Simulation summary

## ordered Hf0.25Zr0.5Ti0.25O2 (No. 121), neutral zirconium vacancy (V_Zr), 24-atom cell
DFT (r2SCAN) results
total spin moment m_s of the cell: 2 μ_B
largest single-site spin moment (m_max): 0.672 μ_B

## beta-Nb2N (10-10), 4.6 Å film
DFT (PBEsol) results
work function φ: 3.63 eV

## Al2RhRu (No. 6), neutral aluminum vacancy (V_Al) (site 6 of 6), 24-atom cell
SCAN results
remark: doubtful
N(E) within ~0.4 eV of E_F: 0.544 states/eV per atom

## SnCs2Br2I4 (110) (No. 44), 13.7 Å film
DFT (PBE) results
⟨d_NN⟩: 3.053 angstrom
separation of the film's two opposite outermost atomic planes: 10.29 angstrom
minimum distance between any two atoms: 2.659 angstrom

## HfCaAs2 (No. 166), hafnium-site zirconium (Zr_Hf), under -0.5% of biaxial strain in the (0001) plane ({111} on the underlying cubic axes), 1 in 7
DFT (PBEsol) results
energy of substitution: -0.17 eV

## PdTe2 (No. 164)
DFT (PBE) results
volume: 25.1 Å3/atom
observed: volume = 23.90 Å³/atom (113 K, diffraction)

## Mo2Se3Te (P3m1), neutral Mo vacancy (next to 3 Se and 3 Te), 24-atom cell, from the pure elements
PBE+D3(BJ) results
formation energy E_f: 3.80 eV

## SnScSe2I (No. 119)
DFT (PBE) results
volume: 34.1 Å3/atom

## Ti2TaC3 (No. 71)
PET-MAD-S 1.6 (machine-learned potential) results
E_form: -1.00 eV/atom

## 3R-MoS2, 2D slab, 2 layers
DFT (r2SCAN) results
calculated energy gap: 1.30 eV

## ordered Ge0.5Si0.5O2 (No. 4)
HSE06@PBE results
calculated widest band gap in the vicinity of the Fermi level: 5.875 eV
calculated energy gap between occupied and unoccupied states: 5.875 eV

## WNbSe4 (No. 187)
optB88-vdW results
N(E) within ~0.4 eV of E_F: 0.402 states/eV per atom